Experimentally, BaSi2 (Pnma) has a smallest direct gap of 1.39 eV (film, 500 nm, 295 K, direct absorption edge from photocurrent spectrum). With HSE06, we obtain for SrSi2-type barium disilicide a computed direct band gap of 0.36 eV.

Calculations on tetragonal Zn2SnSe4 in I-42m with HSE06 yield a computed direct band gap of 2.06 eV, a calculated density of 5.11 g/cm³ and an energy relative to competing phases of 14 meV per atom.

With HSE06, we obtain for tetragonal Ti2VO6 in P4_2/mnm a computed direct band gap of 2.80 eV, a calculated density of 4.44 g/cm³ and an energy relative to competing phases of 46 meV per atom.

Calculations on triclinic AgBi2GaO5 in P-1 with r2SCAN+rVV10 yield a computed direct band gap of 1.30 eV.

With r²SCAN, we obtain for monoclinic Sr4CuO5 in C2/m a computed direct band gap of 1.43 eV.

Calculations on monoclinic SrB2O3(OH)2 in P2_1 with HSE06 yield a computed direct band gap of 7.62 eV.

With HSE06, we obtain for CO2 in P21 a computed direct band gap of 7.31 eV.

With r2SCAN+rVV10, we obtain for triclinic InAlSnO5 in P-1 a computed direct band gap of 2.54 eV.

Calculations on cubic calcium selenate (CaSeO4) in P-43m with HSE06 yield a computed direct band gap of 6.30 eV and a computed fundamental gap including spin–orbit effects of 5.80 eV.

In the lab, Zn3N2 (Ia-3) shows a band gap of 0.99 eV (film, optical gaps extrapolated to remove the Moss-Burstein shift). Calculations on anti-bixbyite zinc nitride (spin-restricted) with r²SCAN yield a computed direct band gap of 0.12 eV.

Calculations on Bi4As2Te3 in P-3m1 with r2SCAN+D4 yield a computed direct band gap of 0.43 eV.

Calculations on Zn2ZrO4 in Pnnm with r²SCAN yield a computed direct band gap of 3.20 eV.